Calculated properties

We ran r²SCAN on Mg2CdZn2S5 in I-4m2 and found that its cell volume per atom is 21.9 Å3/atom.
As measured, Na3Sr3GaAs4 (P63mc) has a volume of 27.33 Å³/atom (diffraction). When Na3Sr3GaAs4 in P6_3mc is calculated with r²SCAN+rVV10, the cell volume per atom is 27.1 Å3/atom.
We ran r²SCAN on GeSiS4 in I-4 and found that its cell volume per atom is 23.3 Å3/atom.
When Sr3Cu3Zn in Imm2 is calculated with r²SCAN, the cell volume per atom is 26.5 Å3/atom.
We ran r²SCAN on LiCo2Ni5 in Fmm2 and found that its cell volume per atom is 10.6 Å3/atom.
When Ni2InSbO6 in R3 is calculated with r²SCAN+U, the cell volume per atom is 11.1 Å3/atom.
We ran r²SCAN on Mn5Pd in Cmmm and found that its cell volume per atom is 14.6 Å3/atom.
When HfCd7Sn8Sb8As8 in P1 is calculated with r²SCAN+rVV10, the cell volume per atom is 31.2 Å3/atom.